Calculated properties

| crystal | symmetry | system | functional | remark | result | experimental value |
|---|---|---|---|---|---|---|
| Ga4AlN5 | I-4m2 | +1.5% biaxial strain in the (100) plane, other dimensions held | DFT-PBEsol | - | hole effective mass (harmonic mean over directions) 0.405 m_0; strain-induced change in total energy 7.138 meV atom⁻¹; mean biaxial stress (tension positive) 6.482 GPa | - |
| ordered Zr0.5Ti0.5O2 | I-4m2 | +1.5% uniaxial strain along [001] | GW (G0W0 from PBEsol) | - | calculated band gap 3.88 eV | unstrained Zr0.5Ti0.5O2 (alloy, Pbcn): band gap = 3.65 eV (diffuse reflectance at room temperature) |
| Cd3 Cu5 | Pmm2 | - | PET-MAD-S 1.6 (machine-learned potential) | - | bulk modulus 97 GPa | - |
| ordered In0.5Ga0.5S0.5Se0.5 | P-6m2 | - | optB88-vdW | - | hole effective mass (harmonic mean over directions) 0.339 m_0 | - |
| ordered Ga0.75Al0.25N | P-43m | +1% uniaxial strain along [111], other dimensions held | GFN1-xTB (tight binding) | - | strain-induced change in total energy 0.743 meV atom⁻¹; uniaxial tensile stress (negative in compression) 1.861 GPa | - |
| ordered Ge0.375Si0.625 | P3m1 | - | DFT-PBEsol | - | average volume per atom 20.9 Å³ per atom | - |
| Bi2TiAlO6 | P4/mmm | at 1.5 GPa | DFT-r2SCAN | - | cell parameter a 3.856 Å; unit cell dimension c 7.683 Å; mass density 8.560 g/cc; ⟨d_NN⟩ 2.051 Å; smallest first-neighbour distance of aluminum 1.865 Å; maximum distance from Al to its first-shell neighbors 1.928 Å | - |
| CuO (cupric oxide) | P42/mmc | +2.4% uniaxial strain along [001] | DFT (LDA) | - | average volume per atom 10.5 Å³ per atom | unstrained CuO (C2/c): volume = 10.13 Å³/atom (diffraction) |
| HfZrSiGeO8 | I-4 | - | DFT-PBEsol | - | calculated direct gap E_g,dir 4.125 eV | - |
| Ge5SiN8 | Pm | +2.25% uniaxial strain along [010], other dimensions held | HSE06@PBE | - | calculated direct gap E_g,dir 3.520 eV | - |
| ScN | Fm-3m | on the lattice of InN | DFT (LDA) | - | polycrystalline P-wave velocity 8.543 km/s; transverse sound velocity v_t of the polycrystalline aggregate 5.484 km/s; Θ_D (elastic) 774.8 K | unstrained ScN (Fm-3m): Debye temperature = 721 K |
| Hf2 Nb1 O8 V1 | Cmm2 | -1% uniaxial strain along [100] | DFT-PBEsol | - | average volume per atom 11.5 Å³ per atom | - |
| Cd1 Ge2 Si1 Te5 | P3m1 | -0.8% biaxial strain in the (0001) plane | rev-vdW-DF2 | - | strain perpendicular to the (0001) plane 1.550 % | - |
| PtS2 (platinum disulfide) | Pa-3 | - | DFT (LDA) | - | average volume per atom 16.1 Å³ per atom | PtS2 (P-3m1): volume = 18.26 Å³/atom (diffraction) |
| spinel cadmium chromite | - | spins alternating (001) planes | PBE+U | doubtful: it includes the strain energy of another functional's geometry | energy relative to the FM-initialized state 2.98 meV per Cr atom | - |
| O6 Pb1 Pt2 Sr1 | P-6m2 | - | DFT-PBEsol | - | average volume per atom 14.0 Å³ per atom | - |
| C1 Ge3 Si2 Sn2 | Pm | - | DFT-PBEsol | - | near-Fermi-level density of states (DOS, window half-width ≈ 0.2 eV) 0.059 states/eV per atom | - |
| Ni1 Pt1 V1 | Imm2 | -1% uniaxial strain along [100] | DFT-PBEsol | - | maximum distance from V to its first-shell neighbors 2.705 Å; mean lateral strain ε_lat 0.293 % | - |
| C3 Ge1 Si3 Sn1 | P3m1 | - | PET-OMat-S (machine-learned potential) | - | elastic constant C44 76.75 GPa | - |
| C1 Cr1 Te1 | Pmn21 | -2% biaxial strain in the (010) plane | DFT-PBE | - | total magnetic moment per atom 0.74 μB per atom | - |
| ordered Hf0.25Zr0.75S2 | P4/mmm | - | MACE-MPA-0 (machine-learned potential) | - | min. optical phonon freq. at Γ (imag. as negative) -110.6 1/cm | - |
| Mo1 Si1 | Cmmm | - | DFT-r2SCAN | - | near-Fermi-level density of states (DOS, window half-width ≈ 0.2 eV) 0.654 states/eV per atom; average Fermi velocity 6.894 10⁵ m/s | - |
| YAlZrO5 | Amm2 | at 6 GPa | DFT-r2SCAN | - | hole effective mass (harmonic mean over directions) 1.980 m_0 | - |
| Mo1 S1 Te3 V1 | P3m1 | on the lattice of WMoSTe3 | DFT-PBE | doubtful | near-Fermi-level density of states (DOS, window half-width ≈ 0.2 eV) 0.152 states/eV per atom; spin polarization near the Fermi level -36.99 % | - |
| SiC (silicon carbide) | P-6m2 | - | AM05 | - | near-Fermi-level density of states (DOS, window half-width ≈ 0.2 eV) 0.289 states/eV per atom; average Fermi velocity 10.78 10⁵ m/s; energy relative to the P3m1 phase 1205 meV atom⁻¹ | - |
| B7 Re1 Y3 | Cmcm | - | DFT-PBEsol | - | maximum distance from B to its first-shell neighbors 1.988 Å | - |
| AgGaTe2 (silver gallium telluride) | C2/m | on the lattice of AuGaTe2 | DFT-PBE | - | calculated band gap 0.00 eV | unstrained AgGaTe2 (chalcopyrite, I-42d): band gap = 1.35 eV |
| baddeleyite-type TiO2 | P21/c | +3% biaxial strain in the (100) plane, other dimensions held | DFT-PBEsol | - | strain-induced change in total energy 19.98 meV atom⁻¹; mean biaxial stress (tension positive) 9.068 GPa | - |
| ordered InGa0.5Al0.5Se3 | P-6m2 | - | DFT (LDA) | - | ΔE_f -0.46 eV atom⁻¹ | - |
| B1 Li1 Se1 Te1 | Pmm2 | on the lattice of LiBSTe | LAK | - | near-Fermi-level density of states (DOS, window half-width ≈ 0.2 eV) 0.151 states/eV per atom; average Fermi velocity 10.26 10⁵ m/s | - |
| HfS2 (hafnium disulfide) | P-3m1 | on the lattice of HfSe2 | DFT-HSE06 | - | calculated direct gap E_g,dir 2.852 eV | - |
| ordered Hf0.75Zr0.25O2 | P-42m | -0.5% uniaxial strain along [001] | DFT-PBE | doubtful | hole effective mass (harmonic mean over directions) 1.826 m_0 | - |